Computed values

At the PET-OMAD-S+D3(BJ) (machine-learned potential) level, demicheleite-(I) (BiIS) ([100] axis strained uniaxially by -1.5%) shows an energy relative to the unstrained cell of 0.852 meV/atom and a uniaxial stress, positive in tension of -0.687 GPa.
At the PBE0 level, ordered LiTa0.5Nb0.5O3 (space group No. 5) (remark: doubtful: it includes the strain energy of another functional's geometry) shows an energy relative to the C2/m order of 0.713 meV/atom.
According to GFN1-xTB (tight binding), ordered Ge0.5Si2.5N4 (space group No. 82) (+1% biaxial strain parallel to (110)) has an energy relative to the unstrained cell of 2.501 meV/atom and a mean in-plane stress, positive in tension of 3.730 GPa.
In the lab, NSc (Fm-3m) shows a band gap of 0.9 eV. According to B3PW91, NSc (space group No. 194) has a calculated band gap of 1.80 eV.
At the LDA level, FeSe (space group No. 67) shows a density of states within about 0.4 eV of the Fermi level of 0.687 states/eV per atom and a largest spin moment on one atom of 1.262 μB.
At the r²SCAN+rVV10 level, BrSbSn (space group No. 156) shows an energy of formation of -0.22 eV/atom.
At the LDA level, a nanosheet of HgI2 shows an electron affinity of 4.31 eV.
According to LDA, β-Ge2Mo (space group No. 139) has a density of states within about 0.2 eV of the Fermi level of 0.251 states/eV per atom and a mean Fermi velocity of 4.014 10⁵ m/s.
According to GFN1-xTB (tight binding), MoReS8W2 (space group No. 156) ([11-20] axis strained uniaxially by -1.2%) has a density of states within about 0.4 eV of the Fermi level of 0.282 states/eV per atom.
At the PBEsol level, ZrSiC2 (space group P3m1) (remark: doubtful) shows a hole mass (harmonic mean over directions) of 0.347 m_e.
At the PBEsol level, MnP-type AsV (space group No. 62) shows a density of states within about 0.2 eV of the Fermi level of 0.564 states/eV per atom.
At the WC level, T′-Sm2CuO4 (space group I4/mmm) shows a net moment of 1.40 μB/atom.
At the PBE level, ordered Cd0.5Hg0.5Se0.25Te0.75 (space group No. 160) shows a volume of 34.9 Å³/atom.
According to PBEsol, Ga5N6Sc (space group No. 146) has an elastic constant C13 of 110.9 GPa, an elastic constant C33 of 282.2 GPa, an elastic constant C44 of 80.06 GPa, a Poisson's ratio (Hill average) of 0.297, a longitudinal speed of sound in a polycrystal of 7.176 km/s and a transverse speed of sound in a polycrystal of 3.858 km/s.
At the PBEsol level, ReCu2Cl6 (space group R-3) (remark: not the ground state; doubtful: it includes the strain energy of another functional's geometry) shows an energy of formation of -0.57 eV/atom.
According to r2SCAN, Co2MnMoO8 (space group C2/m) has a net moment of 0.42 μB/atom.
In the lab, unstrained Fe0.333Co0.333Ni0.333 (alloy, Fm-3m) shows a saturation moment per atom of 1.702 μB (5 K, SQUID magnetometry). According to PBEsol, FeCoNi (space group P3m1) (+2% uniaxial strain along [0001]) has a net moment of 1.56 μB/atom.
As measured, Si3N4 (P63/m) at ambient pressure has a volume of 10.39 Å³/atom (150 K, diffraction). At the GFN1-xTB (tight binding) level, beta-Si3N4 (space group P63/m) (at 8 GPa) shows a volume of 10.9 Å³/atom.
At the PW91 level, O5Pb2Ru2 (space group No. 123) shows a density of states within about 0.2 eV of the Fermi level of 0.702 states/eV per atom.
According to PBE, RhNi2Fe3 (space group P3m1) has a density of states within about 0.2 eV of the Fermi level of 0.802 states/eV per atom, a spin polarisation near the Fermi level of -59.94 % and a largest spin moment on one atom of 2.825 μB.
According to PBE, WMoCuAl5 (space group P4/mmm) (-3% biaxial strain in the (110) plane) has a strain normal to the (110) plane of 0.998 %.
At the PBEsol level, GePd2 (space group No. 194) shows a density of states within about 0.2 eV of the Fermi level of 0.514 states/eV per atom.
At the r²SCAN+rVV10 level, ordered In0.5Ga0.5S (space group No. 186) shows a lowest optical phonon at the zone centre (negative if imaginary) of 21.42 cm⁻¹.
According to MACE-MPA-0 (machine-learned potential), C15 TaV2 (space group Fd-3m) (+2% uniaxial strain along [001]) (remark: without LO-TO splitting) has a top optical phonon of 238 cm-1.
According to LDA, KO2Sc (space group No. 166) ([1-100] axis strained uniaxially by -1.5%) (remark: without LO-TO splitting) has a top optical phonon of 546 cm-1.
According to LDA, NbO5Ta (space group No. 6) (remark: doubtful) has a hole mass (harmonic mean over directions) of 2.047 m_e.
According to rev-vdW-DF2, CGePb2 (space group No. 156) (under 4 GPa) has a density of states within about 0.4 eV of the Fermi level of 0.370 states/eV per atom.
At the PBE level, Ruddlesden–Popper K2La2O10Ti3 (+1.6% biaxial strain parallel to (110)) shows a mean electron mass of 0.65 m_e.
According to HSE06@PBE, AsSSe2Tl3 (space group No. 8) (+0.75% biaxial strain parallel to (001)) has a calculated band gap of 0.77 eV.
At the PET-OMat-S (machine-learned potential) level, GeIr3Nb3Si2Sn (space group No. 6) (remark: without LO-TO splitting) shows a top optical phonon of 450 cm-1.
Experiment gives O3W (P21/c) a formation enthalpy of -200 kcal/mol. At the r2SCAN level, tetragonal O3W (space group No. 129) shows an energy of formation of -2.30 eV/atom.
As measured, GaN (P63mc) has a volume of 11.52 Å³/atom (diffraction). According to MS2, NaCl-type GaN has a volume of 9.3 Å³/atom.